Simulation summary

crystal	symmetry	system	theory	volume [Å³ per atom]	measured
In4PAs2Sb	Amm2	+0.8% uniaxial strain along [010]	GFN1-xTB (tight binding)	29.1	-
WTa	#10	-0.5% uniaxial deformation along [100]	DFT (r2SCAN)	16.8	-
GaS	#160	-	PBEsol+D3(BJ)	20.5	GaS (P63/mmc): volume = 21.57 Å³/atom (diffraction)
TaLuO$_4$	#115	-	SevenNet-l3i5 (machine-learned potential)	11.2	TaLuO4 (P2/c): volume = 11.92 Å³/atom (diffraction)
TiS2	P63/mmc	-1.5% uniaxial strain along [0001]	r2SCAN+rVV10	19.3	unstrained TiS2 (C2/m): volume = 39.12 Å³/atom (diffraction)
WTaSe$_4$	#164	(0001)-plane biaxial strain: -0.5%	rev-vdW-DF2	21.2	-
NiCo$_2$Fe	#123	-	PET-OMat-S (machine-learned potential)	11.0	-
NiVGe$_2$Si$_2$	#22	-	DFT-LDA	13.2	-
Cd2Sn2AsP3	P1	-	DFT (r2SCAN)	26.2	-
Nb$_4$Ta$_4$SiCN$_4$	#21	(001)-plane biaxial strain: -3%	PET-MAD-S 1.6 (machine-learned potential)	12.7	-
Ag$_2$Nb	#139	at p = 9 GPa	PET-OMat-S (machine-learned potential)	16.6	-
Au$_3$Ni$_5$	#139	-	SevenNet-0 (machine-learned potential)	13.7	-
Au$_4$NF	#215	at p = 2.5 GPa	PET-MAD-S 1.6 (machine-learned potential)	18.2	-
cubic AlN	#216	(110)-plane biaxial strain: -1.6%	DFT (PBE)	10.4	unstrained AlN (P63mc): volume = 10.43 Å³/atom (diffraction)
MoW$_2$TaS$_8$	#187	(0001)-plane biaxial strain: -0.5%	PBE+D3(BJ)	17.5	-
modderite (CoAs)	-	-	SevenNet-l3i5 (machine-learned potential)	13.4	volume = 13.52 Å³/atom (diffraction)
Al4PAs3	Pmm2	-	DFT (PBEsol)	22.3	-
2H-WSSe	-	-	MACE-MPA-0+D3(BJ) (machine-learned potential)	19.5	-
BiTlTe$_2$	#166	-	DFT (PBEsol)	34.0	-
AlCe$_3$	#221	-	DFT-LDA	23.0	AlCe3 (P63/mmc): volume = 29.27 Å³/atom (diffraction)
ordered Cu$_3$Al$_{0.5}$Ga$_{0.5}$	#25	-	PET-OMAD-S (machine-learned potential)	12.0	-
ordered W$_{0.5}$Mo$_{0.5}$S$_{0.25}$Se$_{1.75}$	#8	(100)-plane biaxial strain: +0.75%	PBE+D3(BJ)	19.7	-
ordered AlSe$_{0.75}$S$_{0.25}$	#156	-	PBE+D3(BJ)	23.7	-
Pd4InGe	P-6m2	-	DFT (PBE)	16.2	-